First-principles data

| Compound | Symmetry | System | Functional | Theoretical band gap Eg [eV] | expt. |
|---|---|---|---|---|---|
| high quartz (silica) | - | +1.5% biaxial strain in the (0001) plane | PBE | 5.5 | unstrained SiO2 (amorphous, fused silica): band gap = 9.0 eV (298 K) |
| orthorhombic GeSiO4 | Imm2, No. 44 | - | PBEsol | 3.9 | - |
| rutile GeO2 | P42/mnm | -2% biaxial strain in the (001) plane | HSE06@PBE | 3.2 | unstrained GeO2 (rutile, P42/mnm): band gap = 4.68 eV (10 K, optical absorption) |
| CdTeMoO6 | - | nanosheet, -3% uniaxial strain in its plane, at right angles to a shortest lattice vector | PBEsol | 3.1 | - |
| rhombohedral tungsten disulfide | - | - | PBE0 | 2.1 | optical gap = 2.07 eV (3R) |
| trigonal InSc2N3 | P-3m1, No. 164 | +1.6% biaxial strain in the (0001) plane | LDA | 1.0 | - |
| trigonal WMo3S4Se4 | P3m1, No. 156 | -2.4% biaxial strain in the (0001) plane | PBE+D3(BJ) | 0.5 | - |
| hexagonal MgTe (magnesium telluride) | P6_3mc, No. 186 | at 1.5 GPa | r2SCAN | 3.2 | MgTe (phase not stated) at ambient pressure: band gap = 3.6 eV |